DFT results

SrO2 (C2/c, no. 15) | r2SCAN | volume 15.1 Å³ per atom [experiment: SrO2 (I4/mmm): volume 13.76 Å³/atom (diffraction)]
ordered ZnSe0.5S0.5 (P-4m2, no. 115), 1/1 SL | HSE06 | volume 21.5 Å³ per atom